CaPbCdO2Cl2 [Cm] / HSE06 / theoretical VBM–CBM gap 4.0 eV
Ti-Au compound TiAu4 [I4/m], +0.75% uniaxial strain along [100] / HSE06 / theoretical VBM–CBM gap 0.0 eV
NbAu2 [I4/mmm] / optB88-vdW / theoretical VBM–CBM gap 0.0 eV
half-Heusler TiPtGe [F-43m], +1% uniaxial strain along [111] / revPBE0 / theoretical VBM–CBM gap 2.3 eV
RbTlHfF6 (rubidium thallium hafnium fluoride) [P312], on the lattice of CsTlHfF6 / HSEsol / theoretical VBM–CBM gap 6.3 eV
Li3TaSe3S [Cm] / HSEsol / theoretical VBM–CBM gap 3.1 eV
hexagonal ZnTe [P63mc], +2% biaxial strain in the (11-20) plane / HSE06 / theoretical VBM–CBM gap 1.9 eV [experiment: ZnTe (P63mc): band gap = 2.3 eV (nanostructure, micro-photoluminescence of single nanowires at room temperature)]
V2TiMoS8 (vanadium titanium molybdenum sulfide) [Pmm2] / PBEsol+DMFT / theoretical VBM–CBM gap 0.0 eV
Ga2AlBN4 [P-42m], +0.75% shear strain between [100] and [001] / HSE06 / theoretical VBM–CBM gap 4.3 eV
Ag2HfWO6 (silver hafnium tungsten oxide) [R-3], on the lattice of Na2HfWO6 / HSE06 / theoretical VBM–CBM gap 3.1 eV
Na-Sr-Zn-Bi compound NaSrZnBi [F-43m], on the lattice of NaSrHgBi / HSE06 / theoretical VBM–CBM gap 0.4 eV
K3OCl [P4/mbm], on the lattice of K3OBr / M05 / theoretical VBM–CBM gap 2.8 eV
Ir-Ni-Cu compound IrNiCu [I4mm], at 10 GPa / MS0 / theoretical VBM–CBM gap 0.0 eV
Ba2TlO3Br [P4/nmm] / GW (G0W0 from PBE) / theoretical VBM–CBM gap 0.8 eV
Ca2Sn2AsP [P4mm] / HSE06 / theoretical VBM–CBM gap 0.0 eV
La3Zn2Ge (lanthanum zinc germanide) [Cmmm] / HSE06 / theoretical VBM–CBM gap 0.0 eV
HfZrSe2Te2 [C2/m], -0.8% biaxial strain in the (100) plane / rev-vdW-DF2 / theoretical VBM–CBM gap 0.0 eV
SrMgS2O8 [P-3m1] / DD-r²SCANH / theoretical VBM–CBM gap 10.3 eV
La4PAsSb2 [P2/m] / PBEsol / theoretical VBM–CBM gap 0.0 eV
Ga5P2As3 [R3m], on the lattice of In5P2As3 / PBEsol / theoretical VBM–CBM gap 0.0 eV [experiment: unstrained GaAs0.6P0.4 (alloy, F-43m): band gap = 1.91 eV (300 K)]
InGaP2 (indium gallium phosphide) [P3m1], at 1 GPa / GW (G0W0 from PBE) / theoretical VBM–CBM gap 1.3 eV [experiment: Ga0.5In0.5P (alloy, F-43m) at ambient pressure: band gap = 1.9 eV (298 K, direct, disordered, lattice-matched to GaAs, spectroscopic ellipsometry)]
Nb4C2SnS [P-6m2] / HSE06 / theoretical VBM–CBM gap 0.0 eV
MgZn2Se2Te [Cm] / GW (G0W0 from PBEsol) / theoretical VBM–CBM gap 1.5 eV
Si7Ge9 [P3m1] / r²SCAN / theoretical VBM–CBM gap 0.4 eV
BeMgSn2As4 (beryllium magnesium tin arsenide) [I-42m] / PBEsol (remark: doubtful: the gap is so narrow that the bands may be crossed or inverted) / theoretical VBM–CBM gap 0.1 eV
RbNa2TaSe4 (rubidium sodium tantalum selenide) [I-42m], at 8 GPa / r²SCAN+D3(BJ) / theoretical VBM–CBM gap 2.1 eV
Mo2IrNi [Cmmm] / HSE06 / theoretical VBM–CBM gap 0.0 eV
CrFe5Ir2N2 (chromium iron iridium nitride) [I4/mmm] / r²SCAN (remark: doubtful) / theoretical VBM–CBM gap 0.0 eV
SrSnO3 [Imma], +4.5% shear strain between [001] and [100] / HSE06 / theoretical VBM–CBM gap 3.5 eV [experiment: unstrained SrSnO3 (Pnma): band gap = 4.0 eV (approximate value)]
BaAuAgSnGe [C2] / LDA / theoretical VBM–CBM gap 0.0 eV
rock-salt HfN [Fm-3m], +2% biaxial strain in the (111) plane / r²SCAN+D3(BJ)-ATM+SOC / theoretical VBM–CBM gap 0.0 eV [experiment: unstrained HfN (Fm-3m): band gap = 0 eV (a metal, no gap)]
K3NaN4I2 [Cm] / HSE06 / theoretical VBM–CBM gap 0.0 eV